Simulation summary

Formula, Symmetry, System, Method, Remark, Result, lab value
silver cadmium gallium telluride AgCdGaTe3, Cm, -, HSEsol, -, calculated least direct gap 0.71 eV; density 5.98 g/cm³; energy above competing phases 22 meV/atom, -
As6Bi16GdTe18Y, P1, -, HSE06, -, calculated band gap 0.6 eV, -
CdCuLiSe4Si, I-4, -, HSEsol, -, calculated band gap 2.4 eV, -
Na4Mo3Te5, P21/c, -, r2SCAN, -, magnetic moment 0.0 μB per atom, -
CaNdNiTaO6, P-1, (011) surface, "HSE06, as a correction to r2SCAN+U", about 1.7 eV more on a face of like energy; 4f levels left out, electron affinity by HSE06 0.61 eV; ionisation energy by HSE06 5.71 eV, -
zirconium cobalt cadmium boride Zr3Co11Cd2B2, R-3m, -, r2SCAN, -, formation energy -0.2 eV per atom, -
Ge3O14PdSc4, R-3m, -, r2SCAN, -, volume 10 Å³ per atom, -
Al7BN8, Cm, -, r2SCAN, -, formation energy -1.5 eV per atom, -
SnGeO2F4, P-1, -, HSE06, -, magnetic moment 0.0 μB per atom, -
AlKO4Te, Cmc21, -, r2SCAN, -, density 3.77 g/cm³; energy above competing phases 16 meV/atom; cohesive energy 4.70 eV/atom, -
La2Hg5Sn3, Cmmm, (010) surface, r2SCAN, -, surface energy 0.4 J/m², -
(010)-oriented β-BW surface, -, slab: large, r2SCAN, -, adsorption energy of H2O by r2SCAN -0.75 eV; adsorption energy of H2O less that of NH3 by r2SCAN 0.48 eV, -
Fe3NiAl4 intermetallic, P4/mmm, neutral Fe vacancy (VFe), r2SCAN, -, change of the net moment by a vacancy -2.83 μB, -
Ag12Cd5GaGdSe12Sn5Te12, P1, -, r2SCAN+rVV10, the magnetic order is undecided, largest atomic moment 6.97 μB; magnetisation 0.06 T; lead of parallel spins over the best other order 0.0 meV per magnetic atom, -
vanadium ruthenium silicide VRu8Si7, Pm-3m, -, r2SCAN, -, bulk modulus 279 GPa, -
As6GdS35Sb17Te, P1, -, HSE06, -, calculated band gap 1.7 eV, -
Ca3Mg2O12Si2W, I41/acd, -, r2SCAN, -, formation energy -3.1 eV per atom, -
tantalum carbide Ta3C2, P-3m1, (01-17) surface, r2SCAN, -, work function 4.0 eV, -
MoGaAl intermetallic, Cmcm, -, r2SCAN, -, bulk modulus 159 GPa, -
magnesium tin sulfide MgSnS2, R-3m, -, HSE06+D3, -, formation energy -1.0 eV per atom, -
Cs12F16HfSiTe2, Cmmm, -, HSE06, -, calculated band gap 3.4 eV, -
copper gold titanium sulfide Cu3AuTiS4, P-43m, -, HSE06, -, formation energy -0.6 eV per atom, -
barium mercury selenide BaHgSe2, Cmc21, -, r2SCAN, -, magnetic moment 0.0 μB per atom, -
TiSi8N12, P21/m, -, r2SCAN, -, formation energy -1.3 eV per atom, -
silver chromium selenide AgCrSe2, R3m, -, HSE06, -, calculated least direct gap 1.92 eV; calculated band gap with spin-orbit coupling 1.10 eV, "band gap 0.5 eV (ordered layered phase, single crystal, optical conductivity from reflectivity); AgCrSe2 (R3m): smallest direct gap 0.84 eV (film, 100 nm, optical absorption edge)"
Li3Mn2SiTe6, C2, -, r2SCAN, -, volume 30 Å³ per atom, -
B2Fe8Sb, P422, -, r2SCAN, -, bulk modulus 150 GPa, -
Zn2Be4SeS5, Cm, -, HSE06, -, calculated least direct gap 4.68 eV, -
strontium lanthanum zirconium nitride SrLa8Zr7N16, P-1, -, r2SCAN, -, shear modulus 106 GPa; Young's modulus 265 GPa, -
calcium cadmium oxide Ca3Cd2O5, R-3m, -, r2SCAN+rVV10, -, bulk modulus 132 GPa, -
lanthanum niobium oxide LaNb7O12, P21/c, -, r2SCAN, -, volume 12 Å³ per atom, -
Ag16BaIn16S15Se16, P2, -, HSEsol, -, calculated least direct gap 0.19 eV; density 5.47 g/cm³, -